PET-OMat-S (machine-learned potential) predicts that MnFePt6 in Fm-3m (remark: not the ground state) has a Voigt–Reuss–Hill shear modulus of 76.26 GPa, a Hill-averaged Young's modulus of 203.4 GPa, an elastic stiffness coefficient c11 of 271.4 GPa, an elastic stiffness coefficient c12 of 170.6 GPa and an elastic stiffness coefficient c44 of 100.7 GPa.

rigid-ion Morse (force field) predicts that ordered Sr0.5Ca0.5TiO3 in I-42m ((001) biaxial strain, ε = +1.6%) has a strain-induced change in total energy of 4.567 meV/atom and a direction-averaged in-plane stress σip (positive for tension) of 3.837 GPa.

WC predicts that ordered Mg0.5Zn0.5O in R3m ((0001) biaxial strain, ε = +0.5%) has a calculated band gap of 1.72 eV. As measured, Mg0.5Zn0.5O (alloy, P63mc) has a band gap of 4.5 eV (film).

MACE-MPA-0 (machine-learned potential) gives Cu2MgSiO4 in P-3m1 a volume per atom of 10.9 Å³/atom.